Benchmark for BaAl4 (I4/mmm)

### Density
| source | value | notes |
|---|---|---|
| DFT-r2SCAN | 3.45 g/cm³ | calculated |
| r2SCAN+rVV10 | 3.48 g/cm³ | calculated |
| DFT-PBEsol | 3.55 g/cm³ | calculated |
| DFT (LDA) | 3.635 g/cm³ | calculated |
| DFT-PBE | 3.428 g/cm³ | calculated |
| expt. | 3.54 g/cm³ | X-ray density |

### Melting point
| source | value | notes |
|---|---|---|
| DFT-PBEsol | 1264 K | calculated |
| DFT-r2SCAN | 1308 K | calculated |
| expt. | 1370 K | - |